Task: estimate the r²SCAN result for tetragonal AlCoCuRu [I4/mmm].
Answer: average volume per atom 12.5 Å^3/atom

Q: What does PBEsol give for SnSi11 [P3m1]?
A: The average volume per atom is 21.0 Å^3/atom.

Task: estimate the vdW-DF3-opt1 result for K2Ca2PAs [P4mm].
Answer: average volume per atom 30.9 Å^3/atom

Q: What does PBEsol give for tetragonal In1 O1 Se2 Y1 [P4/nmm]?
A: The average volume per atom is 20.7 Å^3/atom.

Task: estimate the MACE-MPA-0 (machine-learned potential) result for cubic ordered PdAl<sub>0.75</sub>Ga<sub>0.25</sub> [Im-3m].
Answer: average volume per atom 14.5 Å^3/atom

Task: estimate the SevenNet-0 (machine-learned potential) result for rhombohedral CaLu<sub>2</sub>O<sub>6</sub>Sn [R3].
Answer: average volume per atom 13.7 Å^3/atom

Q: What does HSE06 give for C54 titanium digermanide (uniaxially strained by -1.5% along [001])?
A: The average volume per atom is 15.6 Å^3/atom.
In experiments on unstrained TiGe2 (Fddd), the volume is 15.97 Å³/atom (diffraction).

Task: estimate the mBEEF result for hexagonal NiSbY [P6<sub>3</sub>/mmc].
Answer: average volume per atom 20.9 Å^3/atom
Experimentally, NiSbY (F-43m) has a volume of 20.96 Å³/atom (diffraction).

Q: What does r²SCAN give for orthorhombic AuPdRuV [Pmmm] (remark: doubtful)?
A: The average volume per atom is 14.9 Å^3/atom.

Task: estimate the r2SCAN0+SOC result for CsRbSrSe2O8 [R3m].
Answer: average volume per atom 16.9 Å^3/atom

Q: What does MACE-MPA-0 (machine-learned potential) give for TiPtHg [P4/nmm]?
A: The average volume per atom is 18.2 Å^3/atom.

Q: What does SevenNet-l3i5 (machine-learned potential) give for monoclinic HgI<sub>6</sub>PdTl<sub>2</sub> [C2/m]?
A: The average volume per atom is 43.5 Å^3/atom.

Task: estimate the LDA result for tetragonal HfNbSn [I4mm].
Answer: average volume per atom 19.5 Å^3/atom

Task: estimate the PBEsol result for tetragonal As<sub>2</sub>Pt<sub>2</sub>Sr [I4/mmm].
Answer: average volume per atom 20.1 Å^3/atom

Q: What does r2SCAN+rVV10 give for hexagonal GePdTi [P-62m]?
A: The average volume per atom is 15.4 Å^3/atom.
When it is measured, the volume is 15.52 Å³/atom (293 K, diffraction).

Q: What does r²SCAN give for trigonal Mn<sub>2</sub>Sb<sub>2</sub>Sr [P-3m1] (under biaxial strain of +2% in the (0001) plane) (remark: not the ground state; doubtful: it relaxed to a cell whose proportions differ from the given one's by over 8%)?
A: The average volume per atom is 29.9 Å^3/atom.